Computed values

According to DFT-PBEsol, In6Te7 (space group P2_1/m, #11) has a lattice constant a of 9.891 Å, a lattice constant b of 4.360 Å, a lattice constant c of 18.44 Å, a density of 6.702 g/cm³, a mean distance to the nearest neighbour of 2.931 Å and a β of the conventional cell of 99.61 °.
At the DFT (r2SCAN) level, RbO3Cl (space group R3m, #160) shows a lattice constant a of 6.078 Å, a density of 3.239 g/cm³ and a mean distance to the nearest neighbour of 1.808 Å. Experimentally, RbO3Cl (R3m) has a = 6.089, c = 8.174 Å and a density of 3.19 g/cm³ (given as specific gravity).
At the DFT (r2SCAN) level, rocksalt lead selenide (space group Fm-3m, #225) shows a shear modulus (Hill average) of 30.48 GPa, a Young's modulus (Hill average) of 76.88 GPa, an elastic constant C11 of 133.6 GPa, an elastic constant C12 of 13.64 GPa and an elastic constant C44 of 18.66 GPa. As measured, it has a shear modulus of 25.3 GPa (300 K, from measured sound speeds, ultrasonic pulse-echo), a Young's modulus of 64.8 GPa, a C11 of 123.7 GPa (rock salt, 298 K), a C12 of 19.8 GPa (rock salt, 195.8 K) and a C44 of 15.53 GPa (cubic, single crystal, 298 K).
At the r²SCAN+rVV10 level, LuGaO3 (space group C2/m, #12) (remark: doubtful: it includes the strain energy of another functional's geometry) shows a formation energy of -3.02 eV/atom.
According to DFT-PBE, InAlNAs (space group R3m, #160) (cell parameters taken from InGaNAs) (remark: doubtful) has a mean Fermi velocity of 3.679 10⁵ m/s.
At the DFT-PBEsol level, W2MoSi6 (space group C222, #21) ((100) biaxial strain, ε = +1%) (remark: without LO-TO splitting) shows a highest zone-center phonon of 409 cm-1.
At the DFT-PBE level, CsAu3O2 (space group P-3m1, #164) (-2.25% biaxial (10-10) strain at constant perpendicular cell length) shows a computed band gap of 1.78 eV.
According to DFT-PBE, HfSiC2 (space group P3m1, #156) ((0001) biaxial strain, ε = -3%) has a lattice constant a of 3.215 Å, a lattice constant c of 16.95 Å, a density of 7.570 g/cm³, a mean distance to the nearest neighbour of 1.984 Å, a shortest distance from Si to its first shell of neighbours of 1.885 Å and a longest distance from Si to its first shell of neighbours of 1.953 Å.
At the DFT-PBEsol level, tetragonal PbTiO3 (space group P4mm) (-1.5% biaxial strain in the (110) plane) (remark: doubtful) shows a lattice constant c of 4.130 Å. In experiments on unstrained PbTiO3 (P4mm), a = 3.904, c = 4.157 Å (295 K, experimental ambient value quoted from Joseph et al.).
At the MACE-MPA-0 (machine-learned potential) level, Mg2ScAl3O8 (space group R-3m, #166) (remark: without LO-TO splitting) shows a highest zone-center phonon of 690 cm-1.
At the r²SCAN+D3(BJ) level, hexagonal InGaO3 (+1.5% uniaxial deformation along [0001]) shows a computed smallest direct gap of 2.357 eV. As measured, unstrained InGaO3 (β-Ga2O3 type, C2/m) has a band gap of 3.3 eV (approximate).
According to hybrid DFT (HSE06), a two-dimensional structure of gallium telluride (+3% in-plane uniaxial strain perpendicular to the shortest lattice vector) has an electron affinity of 3.61 eV.
According to DFT-PBEsol, NaLaPb2O6 (space group Amm2, #38) (remark: doubtful) has a density of states within about 0.2 eV of the Fermi level of 0.044 states/eV per atom.
At the DFT-PBEsol level, hafnium germanate (space group Pmmm, #47) (pressurized to 5 GPa) shows a hole mass (harmonic mean over directions) of 1.894 m_e.
At the LDA (VWN) level, ordered Si0.5Ge0.5 (space group I-4m2, #119) (cell parameters taken from SiSn) shows a density of states within about 0.2 eV of the Fermi level of 0.488 states/eV per atom and a mean Fermi velocity of 11.15 10⁵ m/s.
At the PBE+SOC level, antimony (space group Pm-3m, #221) shows a volume of 30.1 Å³/atom. When it is measured, the volume is 31.55 Å³/atom (diffraction).
At the GFN1-xTB (tight binding) level, NbSi3C4 (space group P3m1, #156) shows a volume of 11.9 Å³/atom.
According to PET-OMAD-S+D3(BJ) (machine-learned potential), ordered W0.5Mo0.5STe (space group P-6m2, #187) (uniaxial ε_[0001] = +1%, ε⊥ = 0) (remark: without LO-TO splitting) has a highest zone-center phonon of 425 cm-1.
At the PET-OMat-S (machine-learned potential) level, ordered Cd0.5Zn0.5O (space group R3m, #160) (+3% uniaxial deformation along [0001]) shows a volume of 14.7 Å³/atom.
At the PBE0@PBE level, InGa2P3 (space group Imm2, #44) (pressurized to 8 GPa) shows a computed band gap of 2.63 eV.
At the DFT (LDA) level, ordered Ge0.5Si0.5O2 (space group Pmn2_1, #31) (+1.5% shear, axes [001] and [100]) shows an electron effective mass of 0.39 m_e.
At the MACE-MPA-0 (machine-learned potential) level, CuCo2 (space group P-6m2, #187) shows a bulk modulus of 169 GPa.
At the r²SCAN+D3(BJ) level, GeSSe (space group P2_1/m, #11) (remark: doubtful: the gap is so narrow that the bands may be crossed or inverted) shows a computed band gap of 0.14 eV.
According to DFT-PBE, ScGaO3 (space group C2/m) (+2.4% biaxial strain in the (010) plane, other dimensions held) has a computed band gap of 3.11 eV.